Simulation summary

1. In2Ti3 (R-3m): MACE-MPA-0 (machine-learned potential) mean atomic volume 18.7 Å³/atom
2. Zn3AuCa2 (Cm): GGA-PBEsol mean atomic volume 20.3 Å³/atom
3. MnPt2Se6 (C2/m): rVV10 mean atomic volume 22.9 Å³/atom
4. ordered In0.8Ga0.2P0.2Sb0.8 (Cm): r²SCAN+D3(BJ) mean atomic volume 31.3 Å³/atom
5. CoNi4 (I4/m): EAM (force field) mean atomic volume 11.5 Å³/atom
6. In2LiSr3 (P2/m): HSE03 mean atomic volume 34.8 Å³/atom
7. Sn4Ge3C (P-43m): r2SCAN meta-GGA mean atomic volume 25.2 Å³/atom
8. NiAg2Sr2O2Se2 (I4/mmm): GGA-PBEsol mean atomic volume 17.4 Å³/atom
9. Sc4Ta2B3C (P1): HSEsol mean atomic volume 15.5 Å³/atom
10. SnPdScLi (F-43m): PET-OMAD-S (machine-learned potential) mean atomic volume 16.8 Å³/atom
11. Cu5AgNi2 (Pmm2): EAM (force field) mean atomic volume 12.5 Å³/atom
12. Lu6TeO12 (R-3): rev-vdW-DF2 mean atomic volume 13.0 Å³/atom
13. AlCdCu2Te4 (Fmm2): PET-OMat-S (machine-learned potential) mean atomic volume 29.1 Å³/atom
14. W3V2Ti2 (R-3m): r2SCAN meta-GGA mean atomic volume 15.2 Å³/atom
15. Cu2ZnGeTeSe3 (P1): r2SCAN meta-GGA mean atomic volume 23.1 Å³/atom
16. ordered Ba0.5Sr0.5Ca2PSb (I4mm): SevenNet-l3i5 (machine-learned potential) mean atomic volume 37.9 Å³/atom
17. ZnNiBa2 (R3m): SevenNet-0 (machine-learned potential) mean atomic volume 35.8 Å³/atom
18. BaSnS3 (P4mm): GGA-PBEsol mean atomic volume 26.9 Å³/atom
19. In2AuPt2La3Mg (Amm2): GGA-PBEsol mean atomic volume 23.5 Å³/atom
20. Hf2GaC (Cmcm): r2SCAN meta-GGA mean atomic volume 16.1 Å³/atom
21. CaY2O4 (Fd-3m): GGA-PBEsol mean atomic volume 15.5 Å³/atom
22. gamma-cesium lead iodide: HSE06 hybrid DFT mean atomic volume 47.5 Å³/atom; vs experiment: volume 44.39 Å³/atom (293 K, diffraction)
23. CrLa2O6 (C2/c): r²SCAN+rVV10 mean atomic volume 14.1 Å³/atom; vs experiment: volume 14.26 Å³/atom (diffraction)
24. Hf2ZrTiSe8 (C2/m): HSE06+D3 mean atomic volume 24.8 Å³/atom
25. Pd6BC (P312): GGA-PBEsol mean atomic volume 12.9 Å³/atom
26. CrSnInF6 (P3): rev-vdW-DF2 mean atomic volume 16.0 Å³/atom
27. Cs2GeCl5Br (I4mm): GGA-PBEsol mean atomic volume 30.4 Å³/atom
28. B2 ScZn (Pm-3m): r²SCAN+D3(BJ)-ATM mean atomic volume 18.2 Å³/atom; vs experiment: volume 18.80 Å³/atom (diffraction)
29. Zr3Si2Ge (C2/c): PET-OMAD-S (machine-learned potential) mean atomic volume 17.6 Å³/atom
30. Li3PSSe3 (Cm): HSE06 hybrid DFT mean atomic volume 22.0 Å³/atom
31. Fe6Pd3PtNi4 (P1): GGA-PBEsol mean atomic volume 12.2 Å³/atom
32. SnTlTi6C2 (Fm-3m): GGA-PBEsol mean atomic volume 14.8 Å³/atom